Computed values

In5Ga3P6Sb2 (Fmm2), Sn substituting for In (next to 4 P), 1 in 10 / PBEsol (remark: doubtful) / energy of substitution: 0.79 eV
MgCd3Zn2S6 (Cm) / r2SCAN / volume: 22.9 Å³/atom
hexagonal zirconium monoxide / PBEsol / volume: 12.6 Å³/atom [measured: ZrO (Fm-3m): volume 12.33 Å³/atom (diffraction)]
Fe2Co3Ni4 (C2/m) / SevenNet-l3i5 (machine-learned potential) (remark: doubtful: it relaxed to a cell whose proportions differ from the given one's by over 8%) / bulk modulus B: 166 GPa